optB86b-vdW gives Mn3SnGe2 (space group P6/mmm) a volume per atom of 15.7 Å³/atom. AM05 gives Al5CoSc (space group P4/mmm) an average DOS within approximately ±0.2 eV of the Fermi level of 0.320 states/eV per atom. PBEsol gives Pb3SeTe2 (space group P-3m1) an a of 4.475 Å, a length of lattice vector c of 10.96 Å, a mass density of 8.350 g cm⁻³ and a mean nearest-neighbour (NN) spacing of 3.142 Å. r²SCAN gives Cd2SrRb2S4 (space group C2/m) (-1% equibiaxial strain in (001)) a low-frequency dielectric constant of 9.4. HISS predicts that Ga2CaS2Te2 (space group C2) has a computed band gap Eg of 3.50 eV. rVV10 gives SnNb2Se6 (space group P-3m1) a volume per atom of 24.2 Å³/atom. LDA predicts that ordered ZnS0.5Se0.5 (space group P-4m2) (at 1.5 gigapascals) (remark: without LO-TO splitting) has an ω_max(Γ) of 332 1/cm. HISS predicts that ZnHfMg (space group P4/nmm) has a computed band gap Eg of 0.00 eV. EAM (force field) predicts that Ni5Ta (space group P-62m) (remark: without LO-TO splitting) has an ω_max(Γ) of 301 1/cm. As measured, HfSe2 (1T, P-3m1) has a smallest direct gap of 2.02 eV (reflectivity). PBEsol0 predicts that hafnium(IV) selenide (space group Pca21) has a computed minimum direct band gap of 2.443 eV. r²SCAN predicts that CuRhTiSi2 (space group I-4m2) (in the unit cell of ZrRhCuSi2) has an average DOS within approximately ±0.2 eV of the Fermi level of 0.568 states/eV per atom, an orientationally averaged unscreened plasma frequency of 3.463 eV, a ħω_p,ab of 3.346 eV, a Drude ħω_p (c-axis component) of 3.684 eV, an orientationally averaged ρλ figure of merit of 14.65 10⁻¹⁶ Ω m² and a ρλ perpendicular to the c-axis of 15.69 10⁻¹⁶ Ω m². HSE06 gives PbCsCO3F (space group P-6m2) a computed minimum direct band gap of 5.046 eV. HSE06 predicts that anti-CdI2-type ditantalum carbide (+0.8% equibiaxial strain in (11-20)) (remark: doubtful) has a mean magnitude of the group velocity on the Fermi surface of 4.468 10⁵ m/s. HSE06 gives RhRu7 (space group Cmm2) (remark: doubtful: it includes the strain energy of another functional's geometry) a ΔHf of 0.01 eV per atom. PET-OMat-S (machine-learned potential) gives Ni2LuSi2 (space group I4/mmm) (+1% axial strain in the [100] direction) a lowest optical-branch frequency at the BZ center (negative for an imaginary mode) of 132.7 1/cm. PBEsol gives Pt3Cu2 (space group P-3m1) a volume per atom of 14.6 Å³/atom. HSE06 gives ordered NaLi2P0.5Sb0.5 (space group Pmm2) a mass density of 2.298 g cm⁻³, a mean nearest-neighbour (NN) spacing of 2.659 Å, an a of 4.488 Å, a b-axis length of 5.828 Å, a length of lattice vector c of 6.256 Å and an average first-shell bond length around the Na site of 3.625 Å. r²SCAN gives Ti2NiPd (space group P4mm) an average DOS within approximately ±0.2 eV of the Fermi level of 1.072 states/eV per atom and a mean magnitude of the group velocity on the Fermi surface of 2.200 10⁵ m/s. HSE06 gives AuK3C4N4 (space group R3c) (remark: doubtful: the cell isn't fully relaxed) a computed minimum direct band gap of 5.786 eV. rev-vdW-DF2 gives stannic chloride (space group P-43m) (remark: doubtful: two programs disagree under rev-vdW-DF2) a volume per atom of 29.9 Å³/atom. HSE06 predicts that Ag3Au (space group I4/mmm) (-2% equibiaxial strain in (001)) has a computed band gap Eg of 0.00 eV. PET-OMAD-S (machine-learned potential) predicts that Ni6VTa (space group Cmmm) (+2% axial strain in the [100] direction) (remark: without LO-TO splitting) has an ω_max(Γ) of 272 1/cm. LDA gives HfTaW2Mo4 (space group P4/mmm) a computed band gap Eg of 0.00 eV. GLLB-SC gives ordered Ge0.25Si0.75C (space group P-4m2) a computed minimum direct band gap of 2.608 eV.